Relaxed structures from a DFT study of Sb on Cd's site in CdTe (F-43m)

They can include metastable forms and reference structures, such as a clean host or a free molecule. Learned potentials proposed many of the starting structures, and made any amorphous part.

A periodic cell (Cd26SbTe27, charge -3), relaxed in DD-RSH-CAM with forces of up to 0.14 eV/Å left:
54
Lattice="9.7754 0 -9.7754 0 9.7754 -9.7754 9.7754 9.7754 0" pbc="T T T"
Cd 12.868 13.044 -19.363
Cd 16.273 16.269 -19.383
Te 18.192 17.917 -18.175
Te 11.153 11.254 -18.091
Te 14.543 14.686 -17.775
Cd 12.912 9.944 -16.355
Cd 9.927 13.019 -16.326
Cd 19.425 16.277 -16.263
Cd 16.225 13.046 -16.199
Cd 12.96 16.376 -16.007
Te 14.995 18.053 -14.988
Te 11.358 8.16 -14.671
Te 8.156 11.437 -14.693
Te 14.575 11.413 -14.566
Te 11.212 14.715 -14.533
Te 17.82 14.683 -14.536
Cd 13.006 6.612 -12.978
Cd 9.737 9.804 -13.021
Cd 12.983 13.181 -12.978
Cd 16.066 16.386 -12.979
Cd 16.36 9.948 -12.889
Cd 9.627 3.271 -12.845
Te 12.62 17.532 -12.66
Cd 9.661 16.498 -12.566
Te 8.086 8.164 -11.378
Te 11.382 11.395 -11.356
Te 11.373 4.951 -11.345
Te 14.691 8.16 -11.328
Te 4.9 11.57 -11.281
Te 8.022 14.533 -11.276
Te 14.541 14.757 -11.247
Te 18.079 11.286 -11.142
Sb 10.627 18.228 -10.64
Cd 16.314 13.06 -9.933
Cd 9.714 6.563 -9.687
Cd 6.415 9.756 -9.734
Cd 13.046 9.803 -9.702
Cd 9.706 12.961 -9.675
Cd 12.589 16.531 -9.689
Te 8.108 4.877 -8.1
Te 4.777 8.149 -8.097
Te 11.396 8.164 -8.058
Te 14.71 11.457 -8.144
Te 8.065 11.332 -8.029
Te 11.317 14.559 -8.03
Cd 6.86 0.033 -6.855
Cd 3.296 3.283 -6.495
Cd 6.53 6.611 -6.512
Cd 9.768 9.752 -6.37
Te 4.869 4.953 -4.855
Te 11.321 11.567 -4.866
Te 8.099 8.154 -4.757
Cd 3.615 0.447 -3.565
Cd 6.511 3.277 -3.291

A periodic cell (Cd26SbTe27, net moment 1 μB), relaxed in DD-RSH-CAM:
54
Lattice="9.7754 0 -9.7754 0 9.7754 -9.7754 9.7754 9.7754 0" pbc="T T T"
Cd 12.935 12.949 -19.464
Cd 16.219 16.273 -19.482
Te 11.187 11.205 -18.144
Te 14.608 14.589 -17.899
Te 17.662 17.832 -17.623
Cd 12.925 9.864 -16.403
Cd 9.869 12.95 -16.393
Cd 16.29 13.036 -16.263
Cd 13.055 16.298 -16.272
Cd 9.777 6.519 -16.189
Te 14.624 11.369 -14.702
Te 11.428 14.593 -14.716
Te 11.417 8.19 -14.648
Te 8.187 11.501 -14.604
Te 17.936 14.605 -14.599
Te 14.7 17.888 -14.628
Cd 9.856 16.281 -13.095
Cd 6.564 6.516 -12.988
Cd 13.054 6.583 -13.014
Cd 9.784 9.814 -13.013
Cd 16.278 9.809 -13.046
Cd 13.064 13.037 -13.036
Te 11.713 17.835 -11.647
Te 11.456 4.925 -11.361
Te 8.168 8.168 -11.383
Te 14.684 8.181 -11.365
Te 11.417 11.434 -11.381
Te 17.92 11.438 -11.395
Te 4.953 11.502 -11.365
Te 14.729 14.606 -11.392
Te 8.204 14.776 -11.348
Cd 3.371 6.516 -9.766
Cd 9.796 6.551 -9.755
Cd 6.539 9.815 -9.765
Cd 13.038 9.812 -9.75
Cd 9.794 13.078 -9.756
Cd 6.556 3.299 -9.662
Te 11.399 14.755 -8.152
Te 8.192 4.926 -8.09
Te 4.91 8.19 -8.127
Te 11.432 8.161 -8.118
Te 8.172 11.434 -8.131
Te 14.641 11.45 -8.105
Cd 3.254 3.371 -6.515
Cd 6.544 6.585 -6.488
Cd 9.803 9.812 -6.509
Cd 6.443 0.165 -6.343
Te 4.908 4.944 -4.867
Te 8.192 8.183 -4.857
Te 11.446 11.447 -4.902
Cd 3.436 0.161 -3.327
Cd 0.106 3.292 -3.214
Cd 6.576 3.389 -3.205
Sb 9.307 9.057 -0.461

A periodic cell (Cd26SbTe27, charge -1, net moment 2 μB), relaxed in DD-RSH-CAM with forces of up to 0.11 eV/Å left:
54
Lattice="9.7754 0 -9.7754 0 9.7754 -9.7754 9.7754 9.7754 0" pbc="T T T"
Cd 12.867 12.965 -19.446
Te 11.169 11.154 -18.165
Te 14.572 14.597 -17.889
Te 17.689 17.931 -17.686
Cd 9.843 12.921 -16.457
Cd 12.906 9.898 -16.375
Cd 9.662 6.563 -16.188
Cd 16.244 13.043 -16.232
Cd 13.01 16.297 -16.24
Te 11.364 14.559 -14.741
Te 14.688 17.947 -14.681
Te 11.37 8.198 -14.647
Te 14.633 11.344 -14.645
Te 8.151 11.521 -14.618
Te 17.898 14.602 -14.57
Cd 6.485 6.528 -13.001
Cd 12.996 6.593 -12.994
Cd 9.743 9.835 -13.013
Cd 13.04 13.061 -13.043
Cd 9.675 3.188 -12.865
Cd 16.362 9.896 -12.919
Te 12.027 17.651 -12.039
Te 11.384 4.899 -11.384
Te 8.13 8.167 -11.389
Te 14.654 8.187 -11.368
Te 11.385 11.446 -11.374
Te 4.938 11.555 -11.357
Te 14.741 14.563 -11.377
Te 8.158 14.809 -11.341
Te 18.152 11.152 -11.183
Sb 10.003 18.102 -10.011
Cd 16.452 12.92 -9.852
Cd 3.353 6.533 -9.807
Cd 6.516 9.831 -9.773
Cd 9.767 13.111 -9.757
Cd 9.759 6.534 -9.748
Cd 13.029 9.824 -9.736
Cd 16.194 6.554 -9.649
Te 11.346 14.825 -8.169
Te 8.131 4.883 -8.139
Te 4.873 8.209 -8.143
Te 11.401 8.16 -8.121
Te 8.142 11.456 -8.127
Te 14.623 11.519 -8.147
Cd 3.214 3.428 -6.569
Cd 6.523 6.578 -6.529
Cd 9.79 9.819 -6.504
Cd 6.431 0.199 -6.424
Te 4.868 4.975 -4.876
Te 8.137 8.202 -4.879
Te 11.366 11.552 -4.934
Cd 3.45 0.346 -3.439
Cd 9.787 6.521 -3.347
Cd 6.559 3.43 -3.221
